Simulation summary

Formula	Symmetry	Functional	Volume [Å³/atom]	measured
NiTa$_2$O$_6$ (nickel tantalate)	P321, no. 150	r2SCAN+U	11.0	NiTa2O6 (P42/mnm): volume 11.33 Å³/atom (diffraction)
1T-platinum disulphide	-	r2SCAN+rVV10	18.7	volume 18.26 Å³/atom (diffraction)
ordered Mg$_{0.25}$Cd$_{0.75}$SiAs$_2$	P1, no. 1	HSEsol	23.3	-
NiHoSrH$_5$	P2$_1$/m, no. 11	r²SCAN	10.9	-
K4CuIn5Se10	Cc	r²SCAN	29.3	-
Pb9Mn3O16	P-4n2	r²SCAN	16.2	-
ordered Ga$_{0.5}$Al$_{0.5}$Sb	R3m, no. 160	HSE06+D3	27.9	-
ZnCsP	Cmce, no. 64	r2SCAN+rVV10	29.5	-